Computed values

ordered K$_{0.5}$Na$_{0.5}$H in P4/mmm | PBEsol+D3 | bulk modulus 18 GPa
YScGaN$_{3}$ in P3m1, neutral interstitial nitrogen, (0001) biaxial strain ε = -3%, 24-atom cell, relative to the pure elements | PBE | formation energy 3.62 eV
TiIrO$_{4}$ in P2$_{1}$/c | SevenNet-l3i5 (machine-learned potential) | shear modulus (Hill average) 75.77 GPa | Young's modulus (Hill average) 205.1 GPa
Mg2Cd6S3Se5 in Cm | PET-OMat-S (machine-learned potential) | volume 27.7 Å³ per atom
GeBi$_{2}$Se$_{2}$Te$_{2}$ in R3m | HSEsol | calculated band gap 0.77 eV
AgNiCuAl in P4mm, (110) surface, 4.1 Å film | r2SCAN (remark: doubtful: it includes the strain energy of another functional's geometry) | surface energy 1.43 J/m²
bcc iron in Im$\bar{3}$m, (001) slab, 8.5 Å slab | r2SCAN | net magnetic moment 2.86 μB per atom
ordered Zr$_{0.25}$Hf$_{0.75}$O$_{2}$ in Cmmm, (010) slab, 3.5 Å slab | LDA | surface energy 2.34 J/m²
AuSn$_{2}$ in Fm$\bar{3}$m, (111) slab, 3.8 Å slab | revPBE | work function 4.20 eV
BiSbTe$_{3}$ in C2/m, 2D sheet, 1-layer-thick film | vdW-DF-C09 | ionization potential 5.21 eV
BiSb$_{3}$S$_{2}$Te$_{4}$ in Cm, neutral missing tellurium atom (site 3 of 4), relative to the pure elements, supercell of 30 atoms | PET-OMAD-S+D3(BJ) (machine-learned potential) | formation energy 1.65 eV
ZnGeCl$_{6}$ in C2, 2D sheet, 1-layer-thick film | r2SCAN+D3(BJ) | ionization potential 8.03 eV
ordered PbHf$_{0.5}$Ti$_{0.5}$O$_{3}$ in P4mm, gallium on the lead site, substitution level 1/6 | PBE | lattice constant a 5.659 Å | lattice constant c 4.363 Å | mean distance from the doped site to its 8 nearest neighbours 2.615 Å | change in volume per atom -0.432 %
RuCuAl$_{4}$ in P4/nmm | PET-OMat-S (machine-learned potential) | formation energy -0.25 eV per atom
ZrSnS$_{2}$Se$_{2}$, chlorine on the selenium site in a sheet, 12.5% Cl substitution | PBE | work function 5.67 eV
Be$_{6}$P$_{2}$BiAs in Fmm2 | SevenNet-0 (machine-learned potential) | volume 15.0 Å³ per atom
ordered GaSe$_{0.75}$S$_{0.25}$ in P3m1, ε$_{biaxial}$ = +2%, strain plane (0001) | vdW-DF-cx | calculated widest gap near the Fermi level 0.497 eV | calculated gap between filled and empty levels 0.497 eV
α-GeTe in R3m, (11-20) surface, 6.3 Å film | r2SCAN | calculated band gap 0.77 eV [lab value: bulk GeTe (distorted rock salt, R3m): band gap = 0.6 eV]
In3GaSe3S in P3m1, neutral Ga interstitial, 32-atom cell | PBE+D3(BJ) | largest shift of a host atom 0.214 Å
VF$_{2}$ (vanadium(II) fluoride) in P4$_{2}$/mnm, ε$_{biaxial}$ = +0.5%, strain plane (001) | PBEsol | lattice constant a 4.756 Å | lattice constant c 3.234 Å [lab value: unstrained VF2 (rutile, P42/mnm): a = 4.8, c = 3.24 Å (X-ray diffraction)]
PbSnS$_{2}$, 2D sheet | HSE06@PBE | ionization potential 4.79 eV
ordered Ge$_{1.5}$Si$_{1.5}$N$_{4}$ in R$\bar{3}$m, neutral germanium on the silicon site (6-fold site), relative to the pure elements, supercell of 28 atoms | r2SCAN (remark: doubtful: it includes the strain energy of another functional's geometry) | formation energy 2.56 eV
MgFeO2 in R-3m, (11-20) surface, 8.9 Å film | PBEsol | net magnetic moment 1.00 μB per atom
ordered CuI$_{0.25}$Cl$_{0.75}$ in P$\bar{4}$3m | PBEsol (remark: doubtful: differences from other cells or methods may come from unequal k-meshes, smearings or other settings) | static dielectric constant 8.5
IrPtSi$_{2}$ in Pmn2$_{1}$, (100) slab, 7.1 Å slab | MS2 | density of states within about 0.4 eV of the Fermi level 0.434 states/eV per atom
MgZrN2 in R-3m, (11-20) surface, 8.0 Å film | PBE | electron affinity 2.97 eV
K$_{3}$P (potassium phosphide) in P6$_{3}$/mmc, (0001) slab, 9.7 Å slab | PET-OMat-S (machine-learned potential) | surface energy 0.19 J/m²
ordered Ta$_{0.5}$Nb$_{0.5}$Tc in Fm$\bar{3}$m, (110) slab, 6.8 Å slab | SevenNet-0 (machine-learned potential) | surface energy 2.26 J/m²
Co2PtTiAl4 in Amm2 | WC | density of states within about 0.4 eV of the Fermi level 0.674 states/eV per atom
TaSi$_{4}$C$_{5}$ in P3m1 | PBEsol | density of states within about 0.4 eV of the Fermi level 0.221 states/eV per atom
Mg2Zn3CdO6 in Cm | SevenNet-l3i5 (machine-learned potential) | shear modulus (Hill average) 36.36 GPa | Young's modulus (Hill average) 98.82 GPa | highest zone-centre vibration of the computed cell 555.0 cm⁻¹ | energy of mixing from MgZn2O3 and MgCd2O3 in the Cm structure 15.12 meV/atom
GeSb$_{2}$SeTe$_{3}$ in R3m, 2D sheet, 1-layer-thick film | r2SCAN+rVV10 (remark: doubtful) | ionization potential 5.36 eV